Simulation summary

Formula & Symmetry & Method & Computed band gap [eV] & experiment \\
\hline
SrIF & P4/nmm & DFT-HSE06 & 5.53 & - \\
AlGaO3 & R-3, rhombohedral & DFT-HSE06 & 6.04 & AlGaO3 (alloy, R-3c): band gap 6.45 eV (film, XPS energy-loss onset) \\
ScCsS2 & C2/c, monoclinic & GW (G0W0@r2SCAN) & 4.72 & - \\
CoMg2Se3 & Cm, monoclinic & r2SCAN+rVV10 & 0.00 & - \\